Task: estimate the r2SCAN meta-GGA result for TaAl in P4/mmm (remark: without LO-TO splitting).
Answer: top zone-centre optical mode 311 cm^-1

When SbNbO4 (Pna21) is measured, the band gap is 3.12 eV (powder).
Task: estimate the DFT (PBEsol) result for orthorhombic SbNbO4 in Cmmm, No. 65.
Answer: theoretical energy band gap 0.3 eV

Task: estimate the r2SCAN meta-GGA result for alpha-LaC2 (+1.6% [001] uniaxial strain).
Answer: lowest zone-center optical phonon frequency (negative if imaginary) 288.8 cm^-1

In the lab, GaN (F-43m) shows a band gap of 3.3 eV (zincblende, extrapolated to 0 K).
Q: What does WC give for zinc blende GaN in F-43m, No. 216?
A: The theoretical direct gap Eg,dir is 1.721 eV.

Task: estimate the HSE06 hybrid DFT result for rhombohedral Pb4S3Se in R-3m, No. 166.
Answer: theoretical direct gap Eg,dir 0.743 eV

Task: estimate the revPBE+D3(BJ) result for Ga4P3As in Cm (+3% uniaxial strain along [010]).
Answer: theoretical direct gap Eg,dir 1.105 eV

Task: estimate the PET-MAD-S 1.6 (machine-learned potential) result for Zn3CdTe4 in P-43m.
Answer: K0 44 GPa

Task: estimate the PET-OMAD-S (machine-learned potential) result for Cd3SSeTe in Imm2.
Answer: lowest zone-center optical phonon frequency (negative if imaginary) 32.93 cm^-1

When unstrained BaSnO3 (Pm-3m) is measured, the volume is 13.87 Å³/atom (diffraction).
Task: estimate the rigid-ion Morse (force field) result for cubic BaSnO3 in Pm-3m, No. 221 (+3% biaxial strain parallel to (111)).
Answer: cell volume per atom 15 A^3/atom

Task: estimate the r2SCAN meta-GGA result for tetragonal W2MoO9 in P4/mmm, No. 123 (remark: doubtful: it includes the strain energy of another functional's geometry).
Answer: enthalpy of formation -2.2 eV atom⁻¹

Task: estimate the DFT (PBE) result for monoclinic ScInGa2O6 in Cm, No. 8 (-1% biaxial strain parallel to (001)).
Answer: electron effective mass 0.27 m₀

Task: estimate the SevenNet-l3i5 (machine-learned potential) result for PbSnSSe in Pmm2 (+3% shear strain between [010] and [100]).
Answer: ΔE vs. the undeformed cell 0.922 meV atom⁻¹ and shear stress 0.352 GPa

Q: What does DFT (PBE) give for monoclinic Y9Sc2InN12 in C2/m, No. 12 (remark: doubtful)?
A: The electron effective mass is 0.26 m₀.

Q: What does HSE06 hybrid DFT give for cubic LiSrTiH6 in F-43m, No. 216 (-1% [111] uniaxial strain)?
A: The total magnetic moment per atom is 0.1 μB per atom.

Task: estimate the DFT (PBEsol) result for MgZn2O3 in C2/m (-1.5% biaxial strain in the (001) plane).
Answer: cell volume per atom 9 A^3/atom

Q: What does DFT (PBEsol) give for orthorhombic Pb3ZrTi2O9 in Pmm2, No. 25 (-1.5% biaxial strain parallel to (010))?
A: The lattice parameter a is 3.904 Å, the b-axis length is 11.91 Å, the length of lattice vector c is 4.207 Å, the calculated density is 8.083 g/cm³, the mean NN distance is 2.022 Å and the minimum first-shell distance around Zr is 1.958 Å.

Q: What does DFT (PBE) give for an isolated sheet of Mo2S3Se (+1.5% uniaxial strain along the shortest lattice vector, other dimensions fixed) (remark: doubtful)?
A: The electron affinity is 4.1 eV.

As measured, HfSe2 (P-3m1) has a band gap of 1.1 eV.
Task: estimate the r2SCAN meta-GGA result for 1T-HfSe2.
Answer: theoretical energy band gap 0.6 eV

Experiment gives unstrained Nb2O2F3 (C2/c) a volume of 12.79 Å³/atom (296 K, diffraction).
Task: estimate the PET-MAD-S 1.6 (machine-learned potential) result for monoclinic Nb2O2F3 in C2/c, No. 15 (+3% biaxial strain parallel to (001)).
Answer: cell volume per atom 13 A^3/atom

Q: What does RPBE give for SrCaRu2O6 in I-42m?
A: The D(E) averaged from about 0.2 eV below to about 0.2 eV above EF is 0.440 states/eV per atom, the spin polarisation near the Fermi level is -51.35 % and the maximum atom-resolved spin moment is 1.364 μ_B.

Task: estimate the PET-OMAD-S (machine-learned potential) result for Sr2TiPbO6 in P4/mmm (at 2.5 GPa).
Answer: cell volume per atom 13 A^3/atom

Task: estimate the vdW-DF-cx result for θ-CuGa2 ((001) in-plane biaxial strain of -2.25%, no out-of-plane cell relaxation) (remark: without LO-TO splitting).
Answer: top zone-centre optical mode 260 cm^-1

Task: estimate the DFT (PBEsol) result for matlockite-type BaFCl in P4/nmm, No. 129.
Answer: theoretical direct gap Eg,dir 5.240 eV

Task: estimate the DFT (PBEsol) result for Ge3Si3N8 in P-6 (+1% uniaxial strain along [0001], other dimensions held).
Answer: mean NN distance 1.771 Å, minimum first-shell distance around N 1.738 Å and distance from N to its farthest first-shell neighbor 1.860 Å